Simulation summary

According to HISS, Mo2ZrN in Cmmm (on the lattice of Hf2ZrN) has a calculated band gap of 0.00 eV.
At the DFT-r2SCAN level, trigonal C1 Sn1 Y1 Zr1 in No. 164 (remark: doubtful) shows a resistivity from phonons at 300 K (in the basal plane) of 31.70 μΩ cm, an electron-phonon coupling constant λ of 0.449 and an electrons' mean free path at 300 K of 4.700 nm.
According to GAM, tetragonal Hg1 Na1 Sb1 Se4 in No. 82 (at the lattice parameters of NaHgSbS4) (remark: doubtful) has a mean electronic relative permittivity of 6.727 and a long-wavelength refractive index (mean over directions) of 2.594.
At the DFT-r2SCAN level, tetragonal Ge2 Nb2 Ti1 Y1 in No. 99 shows an energy of formation of -0.59 eV per atom.
At the DFT-PBEsol level, alpha-LiMgN in No. 216 shows a bulk modulus of 104 GPa.
At the BEEF-vdW level, cubic In1 Pd1 Pt1 Y1 in No. 216 shows a calculated band gap of 0.00 eV.
According to PET-MAD-S 1.6 (machine-learned potential), trigonal ordered Cs0.5Na0.5AgSe in No. 164 has a volume of 27.1 Å³ per atom.
At the DFT-r2SCAN level, tetragonal O1 Sr1 in No. 136 (remark: without LO-TO splitting) shows a top optical phonon of 439 cm⁻¹. As measured, O1 Sr1 (Fm-3m) has a highest zone-centre phonon of 224 cm⁻¹.
At the BLYP level, tetragonal Ag4 Te4 Ti1 in No. 121 (biaxially strained by -1.5% in the (110) plane) shows an energy relative to the unstrained cell of 2.250 meV/atom and a mean in-plane stress, positive in tension of -0.744 GPa.
According to optB88-vdW, BaAu3Si in I4mm (remark: doubtful: it includes the strain energy of another functional's geometry) has an energy of formation of -0.57 eV per atom.
At the vdW-DF3-opt2 level, monoclinic Co1 Cu1 La1 Li1 in No. 5 shows a density of states within about 0.4 eV of the Fermi level of 0.593 states/eV per atom.
At the PBEsol+DMFT level, cubic perovskite SrFeO3 in No. 221 (biaxially strained by -3% in the (110) plane) shows a calculated band gap of 0.00 eV. As measured, SrFeO3 (Pm-3m) has a band gap of 0.0 eV (film, ellipsometry).